DFT results

trigonal TaMoS$_{2}$Te$_{2}$ [P3m1], at 3 GPa / DFT (LDA) / density of electronic states g(E) within roughly 0.2 eV on either side of the Fermi level: 0.679 states/eV per atom
orthorhombic GdPdCd$_{4}$ [Cmcm] / PBE+U / net spin moment: 1.23 μB per atom
trigonal Mo$_{2}$V$_{2}$S$_{7}$Te [P3m1], +2% biaxial strain in the (0001) plane, other dimensions held / PBE+D3(BJ) / density of electronic states g(E) within roughly 0.4 eV on either side of the Fermi level: 0.348 states/eV per atom / spin polarization ratio near the Fermi energy: -27.84 % / largest on-site spin moment: 0.790 Bohr magnetons / elastic strain energy: 9.792 meV atom⁻¹ / average in-plane stress (σ$_{xx}$ + σ$_{yy}$)/2 (tensile > 0): 4.485 GPa
monoclinic IrPt$_{3}$Ge$_{4}$ [Pm] / PBE+SOC (remark: doubtful: it includes the strain energy of another functional's geometry) / E$_{f}$: -0.40 eV atom⁻¹
monoclinic Fe$_{6}$Co [C2/m], -1.5% uniaxial strain along [001] / DFT (PBE) / theoretical E$_{gap}$: 0.00 eV
tetragonal Ge$_{2}$Si [I4/mmm] / DFT (r2SCAN) (remark: doubtful) / density of electronic states g(E) within roughly 0.2 eV on either side of the Fermi level: 0.407 states/eV per atom
tetragonal copper indium oxide (CuInO$_{2}$) [P4mm], at 4 GPa / PBE+D3(BJ) (remark: doubtful) / volume: 11.7 A^3/atom [experiment: CuInO2 (R-3m) at ambient pressure: volume = 13.60 Å³/atom (diffraction)]
trigonal Ga$_{4}$Te$_{3}$Se [P3m1], +2% uniaxial strain along [0001] / r²SCAN+D3(BJ) / volume: 29.4 A^3/atom
tetragonal K$_{4}$Cd$_{2}$CS$_{2}$ [P4/mmm] / DFT (PBE) / crystallographic density D$_{x}$: 3.037 g cm⁻³ / avg. NN distance r$_{NN}$: 2.888 Å / lattice parameter a: 4.983 Å / c-axis length: 10.07 Å / mean distance d$_{avg}$ of the 5 nearest atoms from the K site: 3.144 Å
magnesium iodide (MgI$_{2}$), nanosheet / DFT (PBE) / theoretical minimum direct band gap: 4.006 eV
trigonal GeIn$_{3}$SbSe$_{7}$ [P3m1] / PET-OMat-S (machine-learned potential) (remark: doubtful: it includes the strain energy of another functional's geometry) / E$_{f}$: -0.39 eV atom⁻¹
α-cobalt [P6$_{3}$/mmc], at 6 GPa / DFT (LDA) / volume: 9.8 A^3/atom [experiment: Co (P63/mmc) at ambient pressure: volume = 11.07 Å³/atom (diffraction)]
monoclinic Cu$_{4}$In$_{3}$GaO$_{8}$ [P2/m], at 12 GPa / r²SCAN0 / theoretical E$_{gap}$: 3.07 eV
trigonal TaNbCN [P3m1] / PET-MAD-S 1.6 (machine-learned potential) / volume: 13.6 A^3/atom
Hf2ZrNbSi4 [Pmm2] / LAK / density of electronic states g(E) within roughly 0.2 eV on either side of the Fermi level: 0.397 states/eV per atom
HfSSe, sheet, on the lattice of PtSSe / hybrid DFT (HSE06) / ionization potential (IP): 6.08 eV